PET-OMAD-S+D3(BJ) (machine-learned potential) predicts that KPb2C2O6F [P63/mmc] has a volume of 14 A^3/atom. As measured, it has a volume of 14.12 Å³/atom (296 K, diffraction). SevenNet-0 (machine-learned potential) predicts that Sc8C2O [C2/m, monoclinic] has a compression modulus of 109 GPa. DFT-LDA gives Ni2CuIn(100) [I-4m2, tetragonal] (7.5 Å thick layer) an E_vac − E_F of 4.7 eV. hybrid DFT (HSE06) gives Sc2PBi [R-3m, rhombohedral] an average DOS within approximately ±0.4 eV of the Fermi level of 0.232 states/eV per atom. DFT (r2SCAN) gives Ti4Ag2Al9Fe [Cmmm] (middle pair) an average DOS within approximately ±0.4 eV of the Fermi level of 0.447 states/eV per atom, a spin polarization near E_F of -3.72 %, a total magnetic moment per cell of 3.664 Bohr magnetons and a largest atomic spin magnetic moment of 2.660 Bohr magnetons. hybrid DFT (HSE06) gives the (11-20) surface of Ru2Co [P-6m2] (7.9 Å film) a magnetic moment of 1.2 μB/atom. DFT (r2SCAN) gives the point defect Bi(As) in Th3P4-type Pa3As4 (1/16 substitution) an energy of substitution of 2.1 eV. DFT (PBEsol) gives Y4Zn3Sn [R-3m, rhombohedral] (remark: without LO-TO splitting) a highest optical phonon frequency at Γ of 170 cm⁻¹. hybrid DFT (HSE06) predicts that the neutral point defect Va(O) (site 1 of 4) in MgV3O4F4 [Pm, monoclinic] (24-atom simulation cell) has a calculated largest gap near E_F of 0.860 eV, a calculated energy gap between occupied and unoccupied states of 0.860 eV, a total magnetic moment per cell of 12 Bohr magnetons and a largest atomic spin magnetic moment of 2.102 Bohr magnetons. EAM (force field) gives Fe2Pd3Au [P4/mmm, tetragonal] a volume of 14 A^3/atom. hybrid DFT (HSE06) predicts that WRhPt(110) [Imm2, orthorhombic] (8.9 Å thick layer) has a calculated band gap E_g of 0.0 eV. DFT-LDA gives Sc4Rh2PtGa [R-3m, rhombohedral] an average DOS within approximately ±0.4 eV of the Fermi level of 0.587 states/eV per atom.